Task: estimate the M06-HF result for HfTe2 (I-42d) (on the lattice of GeTe2).
Answer: computed minimum direct band gap 5.828 eV

Task: estimate the HSE06+D3(BJ) result for monoclinic C2H12Ga2N2 (No. 14).
Answer: computed minimum direct band gap 6.078 eV

Q: What does HSE give for tetragonal PdS (uniaxial strain ε = +2.4% along [100])?
A: The computed minimum direct band gap is 1.073 eV, the strain energy per atom is 3.442 meV atom⁻¹ and the longitudinal stress in uniaxial tension (+) or compression (−) is 2.761 GPa.
When unstrained PdS (P42/m) is measured, the band gap is 1.6 eV.

Task: estimate the DD-RSH-CAM result for triclinic C16H10ZnN4O2 (No. 2) (P = 3 GPa).
Answer: computed minimum direct band gap 4.303 eV

Task: estimate the rev-vdW-DF2 result for monoclinic HfZr3S8 (No. 12) (strained +5.4% in shear between [010] and [100]).
Answer: computed minimum direct band gap 0.823 eV

Q: What does rVV10 give for tetragonal Ge2Sn3ZnO6 (No. 99) (P = 2 GPa)?
A: The computed minimum direct band gap is 1.340 eV.

Task: estimate the GGA-PBEsol result for cristobalite-type GeO2 (No. 92).
Answer: computed minimum direct band gap 3.376 eV
In the lab, GeO2 (rutile, P42/mnm) shows a band gap of 4.68 eV (10 K, optical absorption).

Q: What does WC give for corundum-type In2O3 (No. 167) (strained +6.75% in shear between [1-100] and [11-20])?
A: The computed minimum direct band gap is 1.082 eV.
When unstrained In2O3 (cubic bixbyite, Ia-3) is measured, the band gap is 2.7 eV (single crystal, photoemission).